Simulation summary

Calculations on the (10-10) face of Cd2SSe (space group P6_3mc) (film thickness 11.0 Å) with HSE06@PBE yield an ionization energy of 6.20 eV. Calculations on a neutral Se vacancy (site 2 of 3) in a sheet of As2Se3 (30-atom cell) with PBE yield an electron affinity χ of 4.47 eV. Calculations on the (001) face of rock-salt LiCl (film thickness 5.1 Å) with revTPSS yield an electron affinity χ of 1.05 eV. Calculations on a neutral Ge-site vacancy in Ge2CO2 (space group I-4m2) (25-atom supercell, referenced to the pure elements) with PET-OMat-S+D3(BJ) (machine-learned potential) yield a formation energy E_f of 7.77 eV. With B3LYP, we obtain for the (11-20) face of hexagonal InN (film thickness 7.2 Å) a theoretical min. direct gap of 1.636 eV. In the lab, bulk InN (P63mc) shows a band gap of 0.7 eV (approximate). With PW91, we obtain for the (111) face of Au3Cd (space group Pm-3m) (film thickness 4.9 Å) (remark: doubtful) an electronic density of states near the Fermi level (within about 0.2 eV) of 0.528 states/eV per atom. Calculations on a neutral Ti-on-Al antisite (site 1 of 4) in Ti3Al5 (space group Pmmm) (supercell size: 32 atoms, chemical potential limit: Ti-rich) with PBEsol yield a formation energy E_f of 0.09 eV. With r²SCAN, we obtain for marcasite-type FeSe2 a ΔHf of -0.30 eV per atom. As measured, it has a formation enthalpy of -109 kJ/mol (give or take 0.052, at 298 K). Calculations on the (001) face of Ti3CN2 (space group I4/mmm) (film thickness 6.4 Å) with LDA yield an electronic density of states near the Fermi level (within about 0.2 eV) of 0.329 states/eV per atom. Calculations on N substituting for O (next to 2 Sb) in TaSbO5 (space group Pm) (1 in 20) with revPBE (remark: doubtful: it includes the strain energy of another functional's geometry) yield a substitution energy of 3.68 eV. Calculations on Si2GeN4 (space group Fd-3m) with PBE yield a ΔHf of -0.66 eV per atom. With AM05, we obtain for the (111) face of fluorite-type PtSn2 (film thickness 14.9 Å) an electronic density of states near the Fermi level (within about 0.2 eV) of 0.457 states/eV per atom. With WC, we obtain for the (110) surface of zinc-blende GaAs (space group F-43m) (12.1 Å film) an ionization energy of 4.92 eV. As measured, it has an ionisation energy of 5.56 eV ((110) face). With PBE, we obtain for ScTi2TaO8 (space group I-4) a lattice constant a of 4.925 Å, a c lattice constant of 10.47 Å, a mass density of 5.882 g/cm³, a mean nearest-neighbour distance of 1.899 Å and an average bond length from Ti to its 4 closest atoms of 1.860 Å. Calculations on the (11-20) face of Zn2SSe (space group P3m1) (film thickness 5.8 Å) with PBE+D4 yield a theoretical min. direct gap of 2.599 eV. With PET-MAD-S 1.6 (machine-learned potential), we obtain for HfTaTi2Ge4Si4 (space group C222) a ΔHf of -0.41 eV per atom. Calculations on the (010) face of Mg2CdZnO4 (space group Cm) (film thickness 5.1 Å) with WC (remark: doubtful: it includes the strain energy of another functional's geometry) yield a surface energy γ of 1.27 J m⁻². With MACE-MPA-0 (machine-learned potential), we obtain for a neutral Al-on-In antisite in InAl3N4 (space group P3m1) (32-atom supercell, referenced to the pure elements) a formation energy E_f of -3.43 eV. Calculations on a freestanding sheet of In5GaSe6 (space group Cm) (1-layer slab) with rVV10 (remark: doubtful) yield an ionization energy of 5.99 eV. With PBE+D3(BJ), we obtain for a sheet of InGaS2 (space group R3m) (2 layers) (remark: doubtful) an electron affinity χ of 4.91 eV. With PBE, we obtain for the (11-20) face of GaAlP2 (space group R3m) (film thickness 3.9 Å) an ionization energy of 5.70 eV. With r²SCAN, we obtain for the (11-20) face of Si2CGe (space group P3m1) (film thickness 6.9 Å) a surface energy γ of 0.42 J m⁻². With rVV10, we obtain for the (10-10) face of hexagonal close-packed Y (film thickness 15.6 Å) an electronic density of states near the Fermi level (within about 0.2 eV) of 1.982 states/eV per atom. With PBE+D3(BJ), we obtain for TiPtSe4 (space group P-3m1) a lattice constant a of 3.645 Å and a c lattice constant of 21.59 Å. With HSE06, we obtain for Mn substituting for Cd in zinc-blende CdSe (space group F-43m) (25% Mn) a theoretical largest spacing between adjacent energy levels near the Fermi level of 1.492 eV, a theoretical E_LUMO − E_HOMO of 1.492 eV, a net spin magnetisation per cell of 5 μB and a max. atomic spin moment ms of 4.458 μB. As measured, undoped CdSe (zincblende, F-43m) has a band gap of 1.7 eV (300 K). With HSE06@PBE, we obtain for alpha-MgCl2 a theoretical Eg of 6.96 eV. Experimentally, MgCl2 (R-3m) has a band gap of 7.5 eV (estimated from Cl K X-ray emission and absorption spectra). With PBE, we obtain for the (110) face of TaTi (space group Pm-3m) (film thickness 6.9 Å) an electronic density of states near the Fermi level (within about 0.2 eV) of 1.674 states/eV per atom. With WC, we obtain for a sheet of CdMnBrCl3 (remark: doubtful) a hole eff. mass (directional harmonic avg.) of 1.393 m_0. Calculations on a neutral Hg-on-Cd antisite in CdHgSe2 (space group P-4m2) (32-atom supercell, referenced to the pure elements) with PET-MAD-S 1.6 (machine-learned potential) yield a formation energy E_f of 1.01 eV. Calculations on HfSn3Se3S5 (space group Cm) with PBE+D3(BJ) yield a volume per atom of 23.5 Å^3/atom. With PBEsol, we obtain for the (100) face of MgCdSe2 (space group Pmn2_1) (film thickness 8.5 Å) an ionization energy of 6.04 eV. Calculations on an Al-for-Sn substitution in ZnSnSb2 (space group I-42d) (x_Al = 25%) with LDA yield a lattice constant a of 6.174 Å, a c lattice constant of 12.35 Å, an average distance from the impurity site to the 4 nearest atoms of 2.658 Å and a relative change in volume per atom of -2.680 %.